Compound & Space group & System & Theory & Remark & Result & experiment \\
\hline
LaYAl2O6 & P4/mmm & +1.6% uniaxial strain along [001] & GGA-PBEsol & - & calculated lowest direct bandgap 2.971 eV & - \\
trigonal CuGaOSe & P3m1, no. 156 & - & PBE+U & doubtful & average electron speed at the Fermi level 3.335 10⁵ m/s & - \\
rhombohedral SrFe2TiO6 & R32, no. 155 & - & PET-OMat-S (machine-learned potential) & not the ground state & mean atomic volume 11.8 Å3/atom & - \\
ZrTiO4 & I-4m2 & +3% uniaxial strain along [001] & GGA-PBE & - & calculated lowest direct bandgap 2.535 eV & unstrained ZrTiO4 (alloy, Pbcn): band gap 3.65 eV (diffuse reflectance at room temperature) \\
hexagonal K5AgSe3 & P-62m, no. 189 & (0001)-plane biaxial strain: -1.5% & PBE+D3(BJ) & - & mean atomic volume 34.0 Å3/atom & - \\
Ag12Sn3Sb & Pmm2 & - & PET-OMat-S (machine-learned potential) & without LO-TO splitting & highest Γ-point phonon frequency 137 1/cm & - \\
tetragonal TiNbN2 & P4/mmm, no. 123 & - & LAK & - & density of states N(E) averaged over approximately EF ± 0.2 eV 0.464 states/eV per atom; average electron speed at the Fermi level 7.678 10⁵ m/s & - \\
α-cristobalite SiO2 & P4_12_12, no. 92 & - & GGA-PBEsol & - & stiffness matrix element C44 63.45 GPa & C44 67.2 GPa (Brillouin scattering) \\
monoclinic ZrSe2 & P2_1/c, no. 14 & - & optB88-vdW & - & calculated lowest direct bandgap 0.753 eV & ZrSe2 (P-3m1): smallest direct gap 1.61 eV \\
tetragonal Ti2RuFe & P4/mmm, no. 123 & - & MACE-MPA-0 (machine-learned potential) & - & stiffness matrix element C44 78.21 GPa; VRH Poisson's ratio 0.272; longitudinal acoustic velocity (polycrystalline average) 6.595 km s⁻¹; speed of sound (shear waves, polycrystal) 3.693 km s⁻¹; Debye temperature ΘD from the average sound velocity 509.8 K & - \\
MgCoO2 & R-3m & - & GGA-PBEsol & - & density of states N(E) averaged over approximately EF ± 0.2 eV 0.676 states/eV per atom; average electron speed at the Fermi level 1.278 10⁵ m/s; spin polarization P close to the Fermi level -100 %; largest on-site spin moment 2.557 μ_B & - \\
orthorhombic BaSrHf2O6 & Imm2, no. 44 & - & HSE06+D3(BJ)-ATM & - & calculated band-gap energy 5.49 eV & - \\
HfNb2VO8 & Cmmm & +1.6% uniaxial strain along [001] & GGA-PBEsol & doubtful: the average over energy may be far from the value at the Fermi level itself, and can even change the other way & density of states N(E) averaged over approximately EF ± 0.4 eV 0.406 states/eV per atom & - \\
Cd2SeTe & Cm & - & PET-OMat-S (machine-learned potential) & - & mean atomic volume 26.7 Å3/atom & - \\
YGa3O6 & R3 & - & HSE06@PBE & - & calculated band-gap energy 4.22 eV & - \\
YBa2Cu3O7 & Pmmm & - & GGA-PBE & - & heat of formation -1.83 eV atom⁻¹ & formation enthalpy -2660 kJ/mol (solution calorimetry) \\
monoclinic CdZnSe2 & Cm, no. 8 & (001)-plane biaxial strain: -0.8% & GGA-PBEsol & - & longest Se bond length in the first coordination shell 2.640 Å; lattice strain Δd/d0 of the (001) planes 0.859 % & - \\
InS & - & 2D slab, in-plane εxx = εyy = +1% & r²SCAN & - & average nearest-neighbor distance ⟨dNN⟩ 2.537 Å; thickness d from the bottommost to the topmost atom 3.054 Å; d_min(S–first shell) 2.537 Å; longest S bond length in the first coordination shell 2.582 Å & - \\
tetragonal CdHgSe2 & P4/mmm, no. 123 & - & r²SCAN & - & density of states N(E) averaged over approximately EF ± 0.2 eV 0.298 states/eV per atom; average electron speed at the Fermi level 5.295 10⁵ m/s & - \\
tetragonal Mg6CdZnO8 & P4/mmm, no. 123 & (001)-plane biaxial strain: +0.75% & GGA-PBE & - & mean atomic volume 10.4 Å3/atom & - \\
PtPdSe2S2 & - & sheet & GGA-PBEsol & - & calculated lowest direct bandgap 1.359 eV & - \\
Cr6ReO12 & R-3 & - & PBE+U & - & mean atomic volume 10.6 Å3/atom & - \\
cubic KNaGeF6 & F-43m, no. 216 & (001)-plane biaxial strain: -1% & PET-MAD-S 1.6+D3(BJ) (machine-learned potential) & - & ΔE vs. the undeformed cell 0.907 meV per atom; ⟨σ∥⟩ (tension positive) -1.062 GPa & - \\
MoTe4Br & - & sheet, +1% uniaxial strain in its plane, at right angles to a shortest lattice vector & SevenNet-0 (machine-learned potential) & - & ΔE vs. the undeformed cell 0.119 meV per atom; uniaxial stress (tension positive) 0.088 N/m & - \\